formula; space group; case; experiment; functional; remark; result
orthorhombic Ti₃VC₃(001); Cmcm; thickness t = 4.3 Å; -; DFT-HSE06; -; E_vac − E_F 4.02 eV
tetragonal CaScSe₂; P4/nmm; neutral carbon interstitial defect, supercell size: 32 atoms, reference: pure elements; -; DFT-r2SCAN; -; formation enthalpy 2.08 eV
orthorhombic Ba₂CuO₃; Immm; substitutional tin impurity at the copper site, 1 of 5 replaced; -; DFT-PBEsol; -; "lattice constant a 3.716 angstrom; unit cell dimension b 4.285 angstrom; unit-cell edge length c 12.94 angstrom; average bond length at the dopant site (4 nearest neighbors) 2.031 angstrom; atomic volume change ΔΩ/Ω_0 3.757 %"
YZn2Al2; Fmmm; -; -; DFT-PBEsol; -; mean atomic volume 17.8 Å³/atom
tetragonal W₄PtCuAl₁₀; I4/mmm; substitutional iron impurity at the aluminum site (next to 8 Al and 4 W), 5% Fe-doped; -; DFT-r2SCAN; -; "near-Fermi-level density of states (DOS, window half-width ≈ 0.4 eV) 0.346 states/eV per atom; spin polarisation in the vicinity of the Fermi level -14.24 %; total magnetization of the cell 5.247 μB; largest atomic spin magnetic moment 3.139 μB"
ferroelectric lithium metatantalate; R3c; substitutional scandium impurity at the tantalum site, 1 of 14 replaced; -; TASK; -; "total magnetization of the cell 2 μB; largest atomic spin magnetic moment 0.510 μB"
orthorhombic copper(II) cyanamide; Cmcm; -; volume = 10.86 Å³/atom (diffraction); DFT-PBEsol; -; mean atomic volume 10.7 Å³/atom
tetragonal SrCaTi₂N₄; P4mm; substitutional carbon impurity at the nitrogen site (site 3 of 3), 1 of 16 replaced; -; DFT-HSE06; -; "computed largest eigenvalue gap in the neighborhood of the Fermi level 1.550 eV; computed HOMO-LUMO gap 0.000 eV"
monoclinic BaAgSbSe₃; P2₁/m; -; -; DFT-r2SCAN; -; mean atomic volume 28.4 Å³/atom
AgCd2GaS2Se2; Cm; Bi substituting for Se (next to 3 Cd and 1 Ga), 1 in 8; -; r²SCAN+D3(BJ)-ATM; doubtful: it includes the strain energy of another functional's geometry; substitution energy E_sub 2.49 eV
hexagonal Ag₃Sn; P6₃/mmc; neutral tin on the silver site, 24 atoms per supercell; -; DFT-r2SCAN; -; "average outward displacement of the defect's nearest neighbors 0.055 angstrom; largest displacement magnitude among host-lattice atoms 0.119 angstrom"
monoclinic Na₂IrO₄(001); C2/m; thickness t = 15.7 Å; -; vdW-DF-cx; -; E_vac − E_F 4.15 eV
enargite-type Cu₃SbS₄; -; substitutional iron impurity at the copper site (site 1 of 2), 1 of 12 replaced; -; DFT-r2SCAN; -; "lattice constant a 7.555 angstrom; unit cell dimension b 6.530 angstrom; unit-cell edge length c 6.331 angstrom; average bond length at the dopant site (4 nearest neighbors) 2.279 angstrom; atomic volume change ΔΩ/Ω_0 0.876 %"
tetragonal Pd₂AuIn; P4/mmm; neutral carbon interstitial defect, 32 atoms per supercell; -; DFT-r2SCAN; -; near-Fermi-level density of states (DOS, window half-width ≈ 0.4 eV) 0.323 states/eV per atom
trigonal Sc₃PtAu₂In₃; P31m; substitutional nickel impurity at the gold site, 1 of 6 replaced; -; MACE-MPA-0 (machine-learned potential); -; substitution energy E_sub 0.73 eV
tetragonal NbNi₂Al(110); P4/mmm; thickness t = 13.7 Å; -; HISS; -; near-Fermi-level density of states (DOS, window half-width ≈ 0.2 eV) 0.377 states/eV per atom
orthorhombic PtOF₂; Pca2₁; two-dimensional (2D) nanosheet, 1-layer; -; HSE06+D3; -; IP 10.51 eV
monoclinic SrCa₅S₆; C2/m; -; -; DFT-PBEsol; -; "computed largest eigenvalue gap in the neighborhood of the Fermi level 2.181 eV; computed HOMO-LUMO gap 2.181 eV"
tetragonal Rb₂NiH₄(100); I4/mmm; thickness t = 11.7 Å; -; DFT-HSE06; -; computed minimum direct band gap 2.915 eV
cubic Ta₃Mn; Pm3̄n; neutral missing manganese atom, 32 atoms per supercell; -; HSE12s; -; near-Fermi-level density of states (DOS, window half-width ≈ 0.4 eV) 0.689 states/eV per atom
cubic bismuth orthosilicate; I4̄3d; substitutional silver impurity at the silicon site, 1 of 6 replaced; undoped Bi4Si3O12 (I-43d): optical gap = 4.35 eV (single crystal, transmission cut-off wavelength); DFT (LDA); -; "computed largest eigenvalue gap in the neighborhood of the Fermi level 2.572 eV; computed HOMO-LUMO gap 0.000 eV"
LaOH; R-3m; (11-20) surface, 10.0 Å film; -; DFT-HSE06; -; E_vac − E_CBM 1.01 eV
triclinic IrRh₂Al₈; P1; neutral nitrogen interstitial defect, supercell size: 33 atoms, reference: pure elements; -; DFT-PBEsol; -; formation enthalpy -0.07 eV
cubic Ti₃In; Pm3̄m; -; -; DFT-PBEsol; -; near-Fermi-level density of states (DOS, window half-width ≈ 0.2 eV) 1.030 states/eV per atom